Simulation summary

At the LDA+U level, the (100) surface of CuTa2O6 (copper(II) tantalate) (P-1, No. 2) (film thickness 7.3 Å) (remark: not the ground state) shows a largest atomic spin magnetic moment of 0.654 μ_B.
According to DFT-r2SCAN, FeMnCs2C6N6 (I4/mmm, No. 139) has a largest atomic spin magnetic moment of 1.001 μ_B.
At the DFT-PBEsol level, N substituting for O in CdPbO3 (R-3) (1 in 18) (remark: doubtful: two programs disagree under PBEsol) shows a largest atomic spin magnetic moment of 0.661 μ_B.
According to DFT-HSE06, neutral Cu on the Mn site in Cu3MnTe4 (P-43m, No. 215) (cell size N_atoms = 32) has a largest atomic spin magnetic moment of 4.077 μ_B.
At the r2SCAN+rVV10 level, a nanosheet of MnCaCl6 (C2, No. 5) (2-layer-thick film) shows a largest atomic spin magnetic moment of 2.993 μ_B.
According to DFT-PBEsol, a (110) film of InMnI3 (about 8 Å thick (on the ordered crystal's own axes), with Br for the outermost I) (remark: doubtful: the result may have an error that comes from the set-up or the analysis) has a largest atomic spin magnetic moment of 4.220 μ_B.
At the DFT-PBEsol level, MnTlAsI6 (P312, No. 149) shows a largest atomic spin magnetic moment of 4.421 μ_B.
At the DFT-r2SCAN level, EuI2 (Pnma) shows a largest atomic spin magnetic moment of 6.987 μ_B.
According to optPBE-vdW, a Cr atom occupying a Cu lattice site in a sheet of CuGeO3 (copper metagermanate) (1 out of 6) (remark: doubtful: differences from other cells or methods may come from unequal k-meshes, smearings or other settings) has a largest atomic spin magnetic moment of 2.740 μ_B.
At the DFT-r2SCAN level, VCrP2O8F2 (P-1, No. 2) shows a largest atomic spin magnetic moment of 2.663 μ_B.
At the HSEsol level, AgCr2S4 (I4_1/amd, No. 141) shows a largest atomic spin magnetic moment of 3.011 μ_B.
According to DFT-PBEsol, SrB2MnO6 (R-3) has a largest atomic spin magnetic moment of 2.550 μ_B.
According to DFT-r2SCAN, the (0001) surface of Mn3N2 (trimanganese dinitride) (R-3c, No. 167) (film thickness 6.8 Å) (remark: doubtful: two programs disagree under PBEsol) has a largest atomic spin magnetic moment of 3.508 μ_B.
At the LDA+U level, NiUSrBaO6 (F-43m, No. 216) shows a largest atomic spin magnetic moment of 1.682 μ_B.
According to DFT-r2SCAN, Ta substituting for Y in A-type Y2O3 (P-3m1) (1 in 18) (remark: doubtful) has a largest atomic spin magnetic moment of 0.752 μ_B.
According to DFT-r2SCAN, the NbVO4(100) surface (P-42_1m, No. 113) (film thickness 7.0 Å) has a largest atomic spin magnetic moment of 1.720 μ_B.
According to MS-PBEl, PbFCl-type cerium(III) oxychloride has a largest atomic spin magnetic moment of 0.917 μ_B.
Measurements on CaFeGe2O6 (C2/c) find an ordered moment of 4.4 μB (for Fe, 4 K, neutron powder diffraction). According to DFT-HSE06, CaFeGe2O6 (C2/c) has a largest atomic spin magnetic moment of 3.597 μ_B.
At the DFT-r2SCAN level, a Mn atom occupying a Li lattice site in TiCu3LiTe4 (P-43m, No. 215) (1 out of 4) (remark: doubtful: the run may have ended in a false, metastable or unconverged electronic or spin state) shows a largest atomic spin magnetic moment of 4.236 μ_B.
At the r2SCAN+rVV10 level, Mn2Ba2As2O (C2/m, No. 12) shows a largest atomic spin magnetic moment of 3.818 μ_B.
At the r2SCAN+rVV10 level, FeGeOSe (Pca2_1, No. 29) (remark: not the ground state) shows a largest atomic spin magnetic moment of 3.384 μ_B.
Experimentally, NiMoO4 (C2/m) has an ordered moment of 1.62 μB (for Ni, 1.5 K, neutron powder diffraction). According to BLYP, alpha-NiMoO4 (C2/m) has a largest atomic spin magnetic moment of 1.536 μ_B.
At the DFT-r2SCAN level, FeSr4SbO8 (Cmmm, No. 65) (remark: not the ground state) shows a largest atomic spin magnetic moment of 4.032 μ_B.
At the DFT-HSE06 level, the pyroxene CoSrGe2O6(001) surface (film thickness 10.5 Å) (remark: doubtful: the result may have an error that comes from the set-up or the analysis) shows a largest atomic spin magnetic moment of 2.701 μ_B.